Simulation summary

r²SCAN run on crystal of WS₂ grown at anion share 0.7 and a temperature of 575 °C, with niobium doping of 10^18.15 per cm³ (remark: in holes, at the solubility limit) finished: log10 of the doping limit in cm⁻³ = 20.39
r²SCAN run on 312 MAX phase Ti₃SnC₂ finished: E_form = -0.9 eV/atom
r²SCAN+rVV10 run on Li2 Pb1 Rh1(110) slab [#216] finished: E_surf = 1.0 J m⁻²
r²SCAN run on SiO2: α-quartz with 1 B, 2 O and 1 H added, structure 81e25e finished: E_rel (start = 0) = -14.51 eV
r²SCAN run on RaPd3 [R-3m] (remark: the magnetic order is undecided) finished: maximum on-site magnetic moment = 0.15 μB, saturation magnetisation μ_0M_s = 0.04 T, absolute value of the spin polarization at EF = 27 %, FM stabilisation energy against the most favourable competing order = 2 meV per magnetic atom
r²SCAN run on SmAg2Ge2 [I4/mmm] finished: volume per atom = 20 Å³/atom
r²SCAN run on Ge in Si(001) exposed to H at Δμ_H = −0.08 eV finished: surface free energy γs = 0.358 J m⁻², chemical potential Δμ at clearing = -1.06 eV, mean value of the surface stress = 0.319 N/m, distance in chemical potential to a phase boundary = 0.088 eV, energy of segregation = -0.0239 eV
r²SCAN run on Co1 Fe4 Si5 [#166] finished: ρ = 6.86 g/cm^3, ΔE vs. competing phases = 58 meV atom⁻¹, cohesive energy per atom = 4.94 eV/atom, DOS at EF = 0.34 per eV per atom
r²SCAN run on Co1 Sn1 Zr1 [#189] finished: ρ = 8.44 g/cm^3, ΔE vs. competing phases = 20 meV atom⁻¹, cohesive energy per atom = 5.00 eV/atom, DOS at EF = 0.22 per eV per atom
PBE run on Ru1 Si1 Th1(001) slab [#129] finished: E_surf = 0.7 J m⁻²
HSE06 run on KLaSiSe4 [P21] finished: calculated band gap = 3.0 eV
r²SCAN+rVV10 run on Pb2 Pt1(100) slab [#140] finished: work function = 3.7 eV
r²SCAN run on O5 P1 Sb1 [#15] finished: ρ = 4.43 g/cm^3, ΔE vs. competing phases = -105 meV atom⁻¹, cohesive energy per atom = 4.82 eV/atom
r²SCAN+rVV10 run on Ag1 S6 Ta1 Ti2 [#162] finished: calculated band gap = 0.0 eV
r²SCAN+rVV10 run on Cl3 Li2 Tl1(010) slab [#71] finished: E_surf = 0.2 J m⁻²
r²SCAN+rVV10 run on ThTe2 [P63/m] finished: net spin moment = 0.0 μB/atom
r²SCAN+rVV10 run on ScTiRu2 [Fm-3m] finished: E_form = -0.7 eV/atom
r²SCAN run on N3 W1 Y1 [#9] finished: E_form = -1.2 eV/atom
r²SCAN run on Au1 Mg1 Pt2(001) slab [#10] finished: E_surf = 0.8 J m⁻²
r²SCAN+rVV10 run on Al1 La3(221) slab [#221] finished: work function = 2.9 eV
r²SCAN run on Pt1 Si53(110) slab [#216] finished: E_surf = 1.6 J m⁻²
r²SCAN+rVV10 run on ordered Mg₀.₅Zn₀.₅O [#152] finished: E_form = -2.3 eV/atom
DD-RSH-CAM with spin-orbit coupling run on Cl5 Cs3 Mg1 [#140] finished: calculated band gap = 8.2 eV
r²SCAN run on UIrSi3 [I4mm] finished: maximum on-site magnetic moment = 2.37 μB, saturation magnetisation μ_0M_s = 0.00 T, absolute value of the spin polarization at EF = 0.0 %, FM stabilisation energy against the most favourable competing order = -6 meV per magnetic atom; vs measured: saturation moment per atom 0.132 μB (single crystal, in a saturating field, along c, 2 K, magnetisation)